[r²SCAN] HfMgSc₂ in #123: volume = 23 Å³/atom
[r2SCAN+rVV10] KAgPS3 in C2/m: volume = 24 Å³/atom
[r2SCANh] Cd₄Mg₇PbS₁₆Zn₄ in #82, without spin polarization: volume = 23 Å³/atom
[r2SCAN+rVV10] Ge₄IrLi in #140: volume = 16 Å³/atom
[r2SCAN+rVV10] F₈GeSn₂ in #12: volume = 16 Å³/atom
[r²SCAN] IrMo₃Zr₂ in #194: volume = 18 Å³/atom
[r2SCAN+rVV10] Co2PtNb4Se12 in C2/m: volume = 21 Å³/atom
[r²SCAN] Pd5PbSb in P4/mmm: volume = 18 Å³/atom
[r2SCAN+rVV10] AgTc₂Zr₃ in #123: volume = 18 Å³/atom
[r2SCAN+rVV10] AsMgPSn in #9: volume = 26 Å³/atom
[r²SCAN] Co₄GeMn₄Si₃ in #6: volume = 12 Å³/atom
[r²SCAN] AlO₄SmSr in #107: volume = 12 Å³/atom
[r2SCAN+rVV10] Br₂Cl₂Zr in #13: volume = 30 Å³/atom
[r²SCAN] Au₂BaO₈Sr₄ in #139: volume = 16 Å³/atom
[r2SCAN+rVV10] PrCrTeO6 in P-31c: volume = 13 Å³/atom
[HSE06] As₄BeCdGe₂ in #82: volume = 22 Å³/atom
[r2SCAN+rVV10] La3AcO4Cl4 in Pmm2: volume = 20 Å³/atom
[r²SCAN] ErPdSn in #189, without spin polarization: volume = 21 Å³/atom
[r²SCAN] Cu₆PbSn in #25: volume = 15 Å³/atom
[B3LYP] Al₈Cu₇NaS₃₂Zn₁₆ in #121: volume = 20 Å³/atom
[PBEsol] rutile-type ruthenium dioxide: volume = 10 Å³/atom; vs lab value: volume 10.46 Å³/atom (diffraction)
[r2SCAN+U] AgCl₃₂Li₂₃Mn₄ in #12: volume = 18 Å³/atom
[r²SCAN] Bi₂O₁₆Te₂W₃ in #15: volume = 14 Å³/atom
[r2SCAN+rVV10] orthorhombic zinc monoarsenide: volume = 19 Å³/atom; vs lab value: volume 19.46 Å³/atom (100 K, diffraction)
[r²SCAN] Au₂Hf in #71: volume = 18 Å³/atom
[r2SCAN+rVV10] CdC4HO4N3·2H2O in P21/c: volume = 10 Å³/atom; vs lab value: volume 10.47 Å³/atom (298 K, diffraction)
[r²SCAN] GeMgRu in #129: volume = 17 Å³/atom
[r²SCAN] HfNbC in Imma: volume = 15 Å³/atom
[r²SCAN] ClCu₆₄ in #225, without spin polarization: volume = 12 Å³/atom
[r²SCAN] Ca₂Hf₆O₁₆Th in #148: volume = 13 Å³/atom
[r2SCAN+rVV10] Au₃Ba₂Sr₂ in #199: volume = 33 Å³/atom
[r2SCAN+rVV10] N₄ScTi₃ in #221: volume = 10 Å³/atom